First-principles data

## H3CO–Si–Si–NH2 dimers
VASP (PBE, half hole) results
Si 2p shift of the left atom: 0.90 eV
Si 2p shift of the right atom: 0.64 eV

## ordered Cd0.5Zn0.5Te (I-42d)
HSE06 results
calculated least direct gap: 1.81 eV

## Tb-Cu-Sn compound Tb3Cu4Sn4 (Immm)
r²SCAN results
volume: 20.6 Å³/atom

## SrBeSi (strontium beryllium silicide) (P6_3/mmc), (10-12) slab
r²SCAN results
surface energy: 0.98 J/m2

## Ge1 I2 Y2 (R-3m)
HSE06 results
calculated band gap: 0.58 eV

## CuI (dopant: Se, doping density: 10^18/cm³, growth: 150 °C at anion share 0.7)
VASP (PBEsol with hybrid band edges) results
log10 of the holes per cm³: 18.27
acceptor level: 0.375 eV
log10 of the compensating charge per cm³: 17.7
supersaturation: 0.170 eV

## Al1 B1 C34 N2 Si34 (P3m1)
r²SCAN results
net moment: 0.00 μB/atom

## Ta3SnB (tantalum tin boride) (Cmcm)
r2SCAN+rVV10 results
density: 13.95 g/cm³
energy above competing phases: 136 meV/atom
cohesive energy: 7.24 eV/atom
states at Fermi level: 0.43 per eV per atom

## Ge6 O12 Xe1 (I-43m)
r²SCAN results
volume: 18.9 Å³/atom

## GaSb grown in a hydrogen ambient (10^−3 bar, 625 °C, anion share 1) with Zn at a doping level of 10^19.95 cm⁻³ and given a post-growth anneal at 500 °C
VASP (PBEsol with hybrid band edges) results
remark: in holes, at the solubility limit
log10 of the doping limit per cm³: 20.43

## Cl/Si(111) at −1% strain
PBEsol results
grafting energy: -0.595 eV per site

## ErOsSi (erbium osmium silicide) (P-62m)
r²SCAN results
volume: 17.0 Å³/atom

## melilite-type strontium zinc silicate, (001) slab
r²SCAN results
surface energy: 1.18 J/m2

## C2 Mg1 Na2 O6 (R-3)
HSE06+D3 results
calculated band gap: 6.67 eV

## Zr2Ni2SnSb (zirconium nickel tin antimonide) (P-4m2)
r²SCAN results
net moment: 0.00 μB/atom

## ZnTe (dopant: Cu, doping density: 10^16.7/cm³, growth: 420 °C at anion share 0.6)
Our DFT code (r2SCAN) results
log10 of the holes per cm³: 16.72
acceptor level: 0.0873 eV
log10 of the solubility per cm³: 19.22
supersaturation: -0.618 eV

## NbOF3 (niobium oxytrifluoride) (R32)
r2SCAN+rVV10 results
net moment: 0.00 μB/atom

## lone Zr in HfO2, 2 nm on 1.4 nm of SiO2
HSE06 trap levels in a Markov noise model with charge-sheet steps results
log10 of the telegraph noise in µV: 1.97

## Pb3TiO6 (R3)
r²SCAN results
net moment: 0.00 μB/atom

## Rb2SiF6:Mn⁴⁺
Our DFT code and PySCF (periodic CASCI) results
²E level: 1.821 eV
Stokes shift of ⁴T2: 0.430 eV
emission energy: 1.821 eV

## ordered Cs0.4Rb0.6ScO2 (C2/m)
r2SCAN+rVV10 results
calculated band gap: 3.27 eV

## ZnCo2O4 (zinc cobaltite) (Fd-3m)
r²SCAN results
bulk modulus: 230 GPa

## rock-salt chromium nitride
HSE06 results
calculated band gap: 1.45 eV

## Li–O complex in Al20Ga16N36
HSE06 multiphonon capture (equal parabolas, linear coupling) plus radiative capture results
log10 of the hole capture coefficient: -6.06 cm³/s

## +1.7%-strained 3C-SiC(111) with 66.7% F and 33.3% Cl coverage on its Si face
PBEsol results
remark: counted from the hydrogen-terminated face
added surface stress: -0.386 N/m

## Al1 H1 K1 Sb1 (P3m1), (11-22) slab
r2SCAN+rVV10 results
surface energy: 0.60 J/m2

## Cu1 H2 K1 O2 (P2_1/c), (102) slab
r2SCAN+rVV10 results
remark: perhaps lowered by a distortion
surface energy: 0.32 J/m2

## orthorhombic dicalcium silicide, (102) slab
r²SCAN results
surface energy: 0.84 J/m2

## Mg-Pd-Ga-Sn compound MgPd2Ga2Sn (R3m)
r²SCAN results
volume: 19.2 Å³/atom

## PdTl (Pm-3m)
r²SCAN results
volume: 19.1 Å³/atom

## ReAlSi (rhenium aluminum silicide) (Cmcm), pH: 7
a Pourbaix diagram (r2SCAN, with tabulated energies of ions and oxides) results
driving force to decompose in water at pH 7 and 0 V: 2.42 eV per atom
share of its atoms other than O and H that dissolve or leave as gas at pH 7 and 0 V: 0.0 %
volume of the solids with oxygen that it turns into at pH 7 and 0 V, over its own: 2.0

## Cs-Pd-Pt compound Cs2Pd2Pt (P3m1)
r²SCAN results
net moment: 0.00 μB/atom